V2Pt2S6TeSe (P1, #1), AFM, alternating (001) planes by r²SCAN → net magnetic moment 0.0 μB per atom
TaMnSe5 (P21/m), spins alternating (010) planes by rVV10 → net magnetic moment 0.0 μB per atom
Ag2CoGeSe4 (Pmn21), spins parallel by LDA (remark: doubtful: this method may have relaxed the cell to another structure than the given one) → net magnetic moment 0.3 μB per atom
AgRu (P4/mmm, #123) by AM05 → net magnetic moment 0.0 μB per atom
SrCuFe2F8 (Cmmm, #65) by GGA-PBEsol → net magnetic moment 0.8 μB per atom
LiNiC2O6 (R-3, #148) by HSEsol → net magnetic moment 0.1 μB per atom
CrTiSiC3 (P3m1) by r²SCAN → net magnetic moment 0.3 μB per atom
CoNi2In (I-4m2) by AM05 → net magnetic moment 0.5 μB per atom
ZnCdMnNbO6 (P1, #1), ferromagnetic by HSE → net magnetic moment 0.4 μB per atom
Sn2NiF6 (P-3), spins alternating (10-11) planes by r2SCAN+rVV10 → net magnetic moment 0.0 μB per atom
Fe4O5 (Cmcm, #63) by r²SCAN (remark: not the ground state) → net magnetic moment 2.0 μB per atom
Co2Pt (Cmcm, #63), -3.6% [100] uniaxial strain by LDA → net magnetic moment 1.3 μB per atom
NiRhPdGa (F-43m, #216) by PBEsol+SOC → net magnetic moment 0.2 μB per atom
EuPd2Si2 (P4/nmm, #129) by PBEsol+U → net magnetic moment 1.4 μB per atom
L12 CoPt3 by LDA+SOC → net magnetic moment 0.6 μB per atom [observed: saturation moment per atom 0.7 μB]
IrCo3Ni (Imm2, #44), (010)-plane biaxial strain: -1% by HSE → net magnetic moment 0.0 μB per atom